DFT results

When orthorhombic Ga2AlN2P (Imm2) is calculated with SevenNet-l3i5 (machine-learned potential), the formation energy is -0.45 eV per atom.

When orthorhombic magnesium metastannate (MgSnO3) (Cmcm) is calculated with PBEsol (remark: doubtful), the hole mass (harmonic mean over directions) is 2.129 m_e.

When monoclinic Cu3Ag5 (P2/m) is calculated with r²SCAN, the density of states within about 0.2 eV of the Fermi level is 0.298 states/eV per atom, the shear modulus (Hill average) is 31.40 GPa, the Young's modulus (Hill average) is 86.49 GPa, the Poisson's ratio (Hill average) is 0.377, the longitudinal speed of sound in a polycrystal is 3.989 km/s and the transverse speed of sound in a polycrystal is 1.771 km/s.

We ran mBJ on monoclinic Ag3YLa2O6 (C2/m) and found that its theoretical band gap is 3.48 eV.

We ran r²SCAN on Ba3MgTa2O9 (P-3m1) (at 3 GPa) and found that its mean electron effective mass is 0.72 electron masses.

When rhombohedral ScCdPS (R3m) (in the CdInPS lattice) is calculated with r²SCAN, the elastic constant C33 is 100.5 GPa, the elastic constant C44 is 11.09 GPa, the Poisson's ratio (Hill average) is 0.398, the longitudinal speed of sound in a polycrystal is 4.799 km/s, the transverse speed of sound in a polycrystal is 1.976 km/s and the elastic Debye temperature is 225.9 K.

We ran AM05 on tetragonal SnIr2LaSi (I4mm) and found that its theoretical band gap is 0.00 eV.

We ran HSE06 on cubic MoMn4Ti (F-43m) and found that its volume is 12.0 Å³ per atom.

We ran PET-OMat-S (machine-learned potential) on orthorhombic GaHg2CsTe4 (I222) (in the CsHg2InTe4 lattice) and found that its shear modulus (Hill average) is 3.97 GPa, its Young's modulus (Hill average) is 9.96 GPa, its Poisson's ratio (Hill average) is 0.255, its longitudinal speed of sound in a polycrystal is 1.518 km/s, its transverse speed of sound in a polycrystal is 0.871 km/s and its elastic Debye temperature is 81.46 K.

We ran PBEsol on tetragonal tungsten trioxide (P4/nmm) and found that its volume is 13.9 Å³ per atom. As measured, it has a volume of 13.83 Å³/atom (diffraction).

When orthorhombic Zr2B3 (Cmcm) (under uniaxial strain of +2% in the [001] direction, other dimensions fixed) is calculated with HSE06, the density of states within about 0.2 eV of the Fermi level is 0.245 states/eV per atom, the energy relative to the unstrained cell is 7.103 meV/atom and the uniaxial stress, positive in tension is 9.935 GPa.

When NiCo2CuAl4 (R-3m) is calculated with BLYP, the density of states within about 0.2 eV of the Fermi level is 0.471 states/eV per atom.

We ran PBEsol on KPbCoH6 (Cm) and found that its formation energy is -0.07 eV per atom.

We ran r²SCAN on tetragonal Ga4C2SSe (I-4) (in the Al4C2SSe lattice) and found that its bulk modulus is 129 GPa.

When X2-scandium oxyorthosilicate (+1.5% biaxial strain in (001), no Poisson relaxation) is calculated with HSE06, the theoretical smallest direct gap is 6.258 eV.

We ran EAM (force field) on CoPd2 (Cmcm) and found that its lowest optical phonon at the zone centre (negative if imaginary) is 127.5 cm⁻¹.